Calculated properties

Calculations on K$_2$TlAlBr$_6$ (Fm$\bar{3}$m) with DFT (PBEsol) yield a calculated density of 3.832 g/cc, an average distance from each atom to its closest neighbor of 2.841 Å, an a-axis lattice constant of 11.10 Å and an average Al-site bond length (6 nearest neighbors) of 2.498 Å. Calculations on wurtzite CdTe (P6$_3$mc) with DFT (PBE) yield a calculated density of 5.470 g/cc, an average distance from each atom to its closest neighbor of 2.870 Å, an a-axis lattice constant of 4.682 Å, a c of 7.677 Å and an average Te-site bond length (4 nearest neighbors) of 2.871 Å. As measured, it has a density of 5.9 g/cm³ (wurtzite, 300 K) and a = 4.58, c = 7.5 Å (wurtzite). With DFT (PBE), we obtain for AlP (R$\bar{3}$m) a calculated density of 2.239 g/cc, an average distance from each atom to its closest neighbor of 2.321 Å, an a-axis lattice constant of 3.883 Å, a c of 19.75 Å and an average Al-site bond length (4 nearest neighbors) of 2.455 Å. Experimentally, AlP (sphalerite, F-43m) has a density of 2.36 g/cm³ (X-ray density). With DFT (PBE), we obtain for CdZnS2 (R3m) a calculated density of 4.380 g/cc, an average distance from each atom to its closest neighbor of 2.407 Å, an a-axis lattice constant of 4.004 Å, a c of 19.82 Å and an average S-site bond length (4 nearest neighbors) of 2.463 Å. With DFT (PBEsol), we obtain for Al$_3$PAs$_2$ (Cm) a calculated density of 3.284 g/cc, an average distance from each atom to its closest neighbor of 2.406 Å, an a-axis lattice constant of 6.869 Å, a b-axis lattice constant of 11.90 Å, a c of 6.870 Å and an interaxial angle β in the conventional cell of 109.5 deg. With DFT (PBEsol), we obtain for BaTaIr$_6$Si$_4$ (P6/mmm) a calculated density of 13.58 g/cc, an average distance from each atom to its closest neighbor of 2.533 Å, an a-axis lattice constant of 5.497 Å, a c of 7.404 Å and an average Ta-site bond length (20 nearest neighbors) of 3.286 Å. Calculations on ZnSiF$_6$ (P4/mmm) with rev-vdW-DF2 yield a calculated density of 2.942 g/cc, an average distance from each atom to its closest neighbor of 1.766 Å, an a-axis lattice constant of 3.741 Å, a c of 8.367 Å and an average Zn-site bond length (4 nearest neighbors) of 1.871 Å. With DFT (PBE), we obtain for Pb$_2$NbTiO$_6$ (Pmm2) a calculated density of 8.228 g/cc, an average distance from each atom to its closest neighbor of 2.115 Å, an a-axis lattice constant of 4.037 Å, a b-axis lattice constant of 8.072 Å, a c of 4.033 Å and an average Nb-site bond length (6 nearest neighbors) of 2.022 Å. With PBE+D3(BJ), we obtain for W$_3$NbS$_4$Se$_4$ (P$\bar{6}$m2) a calculated density of 7.980 g/cc, an average distance from each atom to its closest neighbor of 2.487 Å, an a-axis lattice constant of 3.244 Å, a c of 24.86 Å and an average Nb-site bond length (6 nearest neighbors) of 2.563 Å. With DFT (PBEsol), we obtain for MgSO4 (Pnma) a calculated density of 2.929 g/cc, an average distance from each atom to its closest neighbor of 1.562 Å, an a-axis lattice constant of 8.606 Å, a b-axis lattice constant of 6.668 Å, a c of 4.755 Å and an average Mg-site bond length (6 nearest neighbors) of 2.110 Å. As measured, MgSO4 (Pnma) has a = 8.579, b = 6.695, c = 4.744 Å (293 K, diffraction, on the paper's own axes). As measured, MgSO4 (orthorhombic) has a density of 2.93 g/cm³ (observed density). With DFT (PBE), we obtain for HfVTi$_2$O$_8$ (P422) a calculated density of 6.252 g/cc, an average distance from each atom to its closest neighbor of 1.926 Å, an a-axis lattice constant of 4.986 Å, a c of 4.841 Å and an average V-site bond length (8 nearest neighbors) of 2.112 Å. Calculations on TaSi5C5Sn (P3) with DFT (PBE) yield a calculated density of 5.567 g/cc, an average distance from each atom to its closest neighbor of 1.996 Å, an a-axis lattice constant of 5.817 Å, a c of 5.091 Å and an average Ta-site bond length (4 nearest neighbors) of 2.511 Å. With DFT (PBE), we obtain for TiSiN$_2$O (Cm) a calculated density of 2.973 g/cc, an average distance from each atom to its closest neighbor of 1.736 Å, an a-axis lattice constant of 5.374 Å, a b-axis lattice constant of 9.644 Å, a c of 5.245 Å and an interaxial angle β in the conventional cell of 99.60 deg. With DFT (r2SCAN), we obtain for Mg$_3$WO$_6$ (R$\bar{3}$) a calculated density of 5.386 g/cc, an average distance from each atom to its closest neighbor of 1.946 Å, an a-axis lattice constant of 8.615 Å, a c of 10.15 Å and an average Mg-site bond length (6 nearest neighbors) of 2.115 Å. Calculations on zinc-blende InP (F$\bar{4}$3m) (+1% biaxial strain parallel to (001)) with DFT (PBE) yield a calculated density of 4.535 g/cc, an average distance from each atom to its closest neighbor of 2.588 Å, a min. In–1NN distance of 2.588 Å, a maximum first-shell In–neighbour separation r$_{max}$ of 2.588 Å and a (001) out-of-plane strain of -1.058 %. Measurements on unstrained InP (zincblende, F-43m) find a density of 4.78 g/cm³. Calculations on TaVO4 (Cmmm) (spins alternating (001) planes) with DFT (PBE) yield a calculated density of 7.266 g/cc and an average distance from each atom to its closest neighbor of 2.002 Å. Calculations on Ba2BiTaO6 (C2/m) with DFT (PBEsol) yield a calculated density of 8.139 g/cc, an average distance from each atom to its closest neighbor of 2.160 Å, an a-axis lattice constant of 10.39 Å, a b-axis lattice constant of 6.008 Å, a c of 6.086 Å and an interaxial angle β in the conventional cell of 125.2 deg. With PBE+D3(BJ), we obtain for CuAlTe$_2$ (Amm2) a calculated density of 5.980 g/cc, an average distance from each atom to its closest neighbor of 2.672 Å, an a-axis lattice constant of 3.751 Å, a b-axis lattice constant of 3.736 Å, a c of 13.70 Å and an average Cu-site bond length (5 nearest neighbors) of 2.755 Å. As measured, CuAlTe2 (chalcopyrite, I-42d) has a density of 5.5 g/cm³. Calculations on AlGa3O6 (R3) with DFT (PBE) yield a calculated density of 5.656 g/cc, an average distance from each atom to its closest neighbor of 1.927 Å, an a-axis lattice constant of 5.001 Å, a c of 13.51 Å and an average Ga-site bond length (6 nearest neighbors) of 2.030 Å. Calculations on ordered In$_{0.375}$Ga$_{0.625}$As (P3m1) with DFT (PBE) yield a calculated density of 5.165 g/cc, an average distance from each atom to its closest neighbor of 2.535 Å, an a-axis lattice constant of 4.171 Å, a c of 27.58 Å and an average As-site bond length (4 nearest neighbors) of 2.566 Å. With DFT (PBEsol), we obtain for MgPtMnO$_4$ (Imma) (magnetic moments reversed on every other (110) plane) a calculated density of 7.059 g/cc and an average distance from each atom to its closest neighbor of 1.958 Å. With rev-vdW-DF2, we obtain for NbW$_3$S$_8$ (Pmm2) a calculated density of 6.851 g/cc, an average distance from each atom to its closest neighbor of 2.422 Å, an a-axis lattice constant of 3.210 Å, a b-axis lattice constant of 12.22 Å, a c of 5.565 Å and an average S-site bond length (3 nearest neighbors) of 2.429 Å. With DFT (PBEsol), we obtain for BaSrHf2O6 (Amm2) a calculated density of 7.982 g/cc, an average distance from each atom to its closest neighbor of 2.227 Å, an a-axis lattice constant of 8.262 Å, a b-axis lattice constant of 5.843 Å, a c of 5.843 Å and an average Hf-site bond length (6 nearest neighbors) of 2.066 Å. Calculations on cubic LaTiO$_3$ (Pm$\bar{3}$m) (-2.4% biaxial strain parallel to (001)) with DFT (r2SCAN) yield a calculated density of 6.581 g/cc, an average distance from each atom to its closest neighbor of 2.097 Å, a min. La–1NN distance of 2.716 Å, a maximum first-shell La–neighbour separation r$_{max}$ of 2.778 Å and a (001) out-of-plane strain of 1.997 %.